Simulation summary

Li2CO3 [Cmc21], start: r²SCAN | GW (G₀W₀@r2SCAN) | calculated band gap 9.4 eV; vs measured: Li2CO3 (C2/c): optical gap 7.5 eV (roughly, between 7.1 and 7.6 eV by the onset's assumed shape, at 295 K, by reflection electron energy loss spectroscopy)
Mg2Cd3Te5 [R3m] | r²SCAN | magnetic moment 0.0 μB per atom